| compound | symmetry | case | method | remark | highest-frequency Γ mode without LO–TO splitting [cm⁻¹] | measured |
|---|---|---|---|---|---|---|
| B3 zinc(II) oxide | - | +1.8% [001]/[110] shear strain | PBE+D4+U | without LO-TO splitting | 396 | ZnO (P63mc): highest zone-centre phonon 552 cm⁻¹ (the silent B1 mode, at 10 K, by inelastic neutron scattering, on a single crystal) |
| VSn2S6 (vanadium tin sulfide) | P-3m1 | - | PBE+D3(BJ) | without LO-TO splitting | 372 | - |
| LuSc3Ga2Al2O12 | R3 | uniaxial [0001] strain of +1.2% | SevenNet-0 (machine-learned potential) | without LO-TO splitting | 688 | - |
| B2NAs | P-4m2 | -1% (110) biaxial strain | GFN1-xTB (tight binding) | without LO-TO splitting | 869 | - |
| Fe-Co-Mn-Ni compound Fe6CoMnNi2 | P4mm | - | MACE-MPA-0 (machine-learned potential) | without LO-TO splitting | 259 | - |
| Pb3Se2Te | P-3m1 | (0001) plane strained biaxially by +1.5%, remaining dimensions unchanged | PW91 | without LO-TO splitting | 132 | - |
| 1T-hafnium(IV) selenide | P-3m1 | - | vdW-DF-C09 | without LO-TO splitting | 219 | - |
| YCuOS | Pmm2 | - | MACE-MPA-0 (machine-learned potential) | without LO-TO splitting | 411 | - |
| SnAs2S4 | Pnma | - | PET-MAD-S 1.6 (machine-learned potential) | without LO-TO splitting | 373 | - |
| half-Heusler yttrium platinum bismuth | - | - | GGA-PBE | without LO-TO splitting | 155 | - |
| IrO2 | P42/mnm | +2% uniaxial strain along [001], other dimensions held | r²SCAN | without LO-TO splitting | 734 | unstrained IrO2 (rutile, P42/mnm): highest zone-centre phonon 752 cm⁻¹ (Raman scattering) |
| KLaHf2O6 (potassium lanthanum hafnium oxide) | P4/mmm | at a pressure of 3 GPa | GGA-PBEsol | without LO-TO splitting | 805 | - |
| ScRh3C (scandium rhodium carbide) | Pm-3m | - | r²SCAN | without LO-TO splitting | 392 | - |
| In4P3As | Cm | - | SevenNet-0 (machine-learned potential) | without LO-TO splitting | 319 | - |
| 1T-tin(IV) selenide | - | uniaxial [1-100] strain of -2% | rev-vdW-DF2 | without LO-TO splitting | 233 | - |
| PbGe3 (lead germanide) | P-6m2 | - | GGA-PBE | without LO-TO splitting | 250 | - |
| Hf2TiSiO8 | I-4m2 | +1.2% shear strain between [110] and [001] | GGA-PBEsol | without LO-TO splitting | 962 | - |
| TiWCN | R3m | - | SevenNet-0 (machine-learned potential) | doubtful: it relaxed to a cell whose proportions differ from the given one's by over 8%; without LO-TO splitting | 602 | - |
| Ge (germanium) | - | - | SCAN | without LO-TO splitting | 296 | highest zone-centre phonon 300.5 cm⁻¹ (diamond cubic, 300 K, micro-Raman spectroscopy) |
| PbAsO3 | Fm-3m | at a pressure of 4 GPa | MACE-MPA-0 (machine-learned potential) | without LO-TO splitting | 507 | - |
| SrAsFeMnO6 | R3 | - | PET-OMat-S (machine-learned potential) | not the ground state; without LO-TO splitting | 640 | - |
| Sn2Mo2N5F5 | Pm | - | PET-MAD-S 1.6 (machine-learned potential) | without LO-TO splitting | 1084 | - |
| Mg3PbS4 | Pm-3m | on the lattice of Mg3CdS4 | GGA-PBE | without LO-TO splitting | 303 | - |
| LuCrO3 (lutetium chromite) | R-3c | - | SevenNet-0 (machine-learned potential) | without LO-TO splitting | 687 | - |
| SnSiGe2 | I-42d | - | PET-MAD-S 1.6 (machine-learned potential) | without LO-TO splitting | 382 | - |
| InB7N4P4 | Pmm2 | - | GFN1-xTB (tight binding) | without LO-TO splitting | 1128 | - |
| LuIn2Al | P4/mmm | - | GGA-PBEsol | without LO-TO splitting | 214 | - |
| PdCoSi4 (palladium cobalt silicide) | P4/mmm | - | SevenNet-l3i5 (machine-learned potential) | doubtful: it relaxed to a cell whose proportions differ from the given one's by over 8%; without LO-TO splitting | 380 | - |
| wurtzite GaN | P63mc | - | GGA-PBE | without LO-TO splitting | 678 | highest zone-centre phonon 692 cm⁻¹ (300 K, inelastic x-ray scattering) |
| MoSeTe | P-6m2 | uniaxial [1-100] strain of +1.5% | PBE+D3(BJ) | without LO-TO splitting | 335 | - |
| CsCl-type RuSi | Pm-3m | -4.5% uniaxial strain along [001] | GGA-PBEsol | without LO-TO splitting | 262 | - |
| ThB6 (thorium hexaboride) | Pm-3m | -0.8% (001) biaxial strain | r²SCAN | without LO-TO splitting | 1353 | - |